Simulation summary

According to r2SCAN, CoNi3 [P-6m2] (+1% biaxial strain in the (0001) plane) has a lattice parameter along the a axis of 2.485 Å, a length of lattice vector c of 8.023 Å, a crystallographic density D<sub>x</sub> of 9.097 g/cc, a ⟨d<sub>NN</sub>⟩ of 2.460 Å, a minimum first-shell coordination distance d<sub>min</sub> of Ni of 2.455 Å and a longest Ni bond length in the first coordination shell of 2.485 Å. At the PBEsol level, CaC<sub>2</sub> (calcium carbide) [P-1] shows a lattice parameter along the a axis of 3.823 Å, a lattice parameter b of 3.829 Å, a length of lattice vector c of 3.964 Å, a crystallographic density D<sub>x</sub> of 2.304 g/cc, a ⟨d<sub>NN</sub>⟩ of 1.689 Å and a minimum first-shell coordination distance d<sub>min</sub> of C of 1.260 Å. In the lab, CaC2 (I, I4/mmm) shows a density of 2.23 g/cm³ (X-ray density). At the r2SCAN level, V<sub>10</sub>Ru [C2/m] shows a lattice parameter along the a axis of 12.22 Å, a lattice parameter b of 4.239 Å, a length of lattice vector c of 6.446 Å, a crystallographic density D<sub>x</sub> of 6.984 g/cc, a ⟨d<sub>NN</sub>⟩ of 2.530 Å and a cell angle beta (conventional cell) of 119.6 deg. According to r2SCAN, PbHgS<sub>2</sub> [P3m1] (at 2 GPa) has a lattice parameter along the a axis of 4.149 Å, a length of lattice vector c of 7.822 Å, a crystallographic density D<sub>x</sub> of 6.722 g/cc and a ⟨d<sub>NN</sub>⟩ of 2.600 Å. At the r2SCAN level, Zr<sub>2</sub>S<sub>3</sub> [C2/m] shows a lattice parameter along the a axis of 6.289 Å, a lattice parameter b of 10.89 Å, a length of lattice vector c of 6.343 Å, a crystallographic density D<sub>x</sub> of 4.512 g/cc, a ⟨d<sub>NN</sub>⟩ of 2.542 Å and a cell angle beta (conventional cell) of 109.3 deg. When Zr2S3 (phase not stated) is measured, the density is 4.29 g/cm³. According to r²SCAN+D3(BJ), C8H6S2 [P21/c] (remark: doubtful: two programs disagree under rVV10) has a lattice parameter along the a axis of 8.310 Å and a length of lattice vector c of 8.010 Å. Measurements on it find a = 7.734, b = 5.729, c = 8.933 Å (single crystal, 133 K, single-crystal X-ray diffraction, on the paper's own axes). According to r2SCAN, AgCu5 [P-3m1] has a lattice parameter along the a axis of 2.632 Å, a length of lattice vector c of 12.60 Å, a crystallographic density D<sub>x</sub> of 9.354 g/cc and a ⟨d<sub>NN</sub>⟩ of 2.533 Å. At the r2SCAN level, Ru<sub>3</sub>ZnSi<sub>2</sub> [P4/mmm] (at 6 GPa) shows a lattice parameter along the a axis of 2.896 Å, a length of lattice vector c of 8.894 Å, a crystallographic density D<sub>x</sub> of 9.452 g/cc, a ⟨d<sub>NN</sub>⟩ of 2.482 Å, a minimum first-shell coordination distance d<sub>min</sub> of Zn of 2.620 Å and a longest Zn bond length in the first coordination shell of 2.947 Å. At the r²SCAN+D3(BJ) level, TiMoS<sub>4</sub> [P-6m2] (+2% biaxial strain in the (0001) plane) shows a lattice parameter along the a axis of 3.308 Å, a length of lattice vector c of 12.05 Å, a crystallographic density D<sub>x</sub> of 3.957 g/cc, a ⟨d<sub>NN</sub>⟩ of 2.431 Å, a minimum first-shell coordination distance d<sub>min</sub> of Mo of 2.434 Å and a longest Mo bond length in the first coordination shell of 2.434 Å. According to r2SCAN, NbV<sub>2</sub>C [Cmcm] has a lattice parameter along the a axis of 3.090 Å, a lattice parameter b of 8.873 Å, a length of lattice vector c of 6.925 Å, a crystallographic density D<sub>x</sub> of 7.235 g/cc and a ⟨d<sub>NN</sub>⟩ of 2.248 Å. According to r2SCAN, a 2D form of Sn<sub>3</sub>S<sub>4</sub>Se<sub>2</sub> has a lattice parameter along the a axis of 3.729 Å, a lattice parameter b of 19.33 Å, a ⟨d<sub>NN</sub>⟩ of 2.600 Å, a height difference Δz between the highest and lowest atoms of 3.243 Å, a minimum first-shell coordination distance d<sub>min</sub> of Sn of 2.562 Å and a longest Sn bond length in the first coordination shell of 2.702 Å. At the r2SCAN level, K<sub>4</sub>ZnAsP [R3m] shows a lattice parameter along the a axis of 5.683 Å, a length of lattice vector c of 26.48 Å, a crystallographic density D<sub>x</sub> of 2.204 g/cc and a ⟨d<sub>NN</sub>⟩ of 2.862 Å.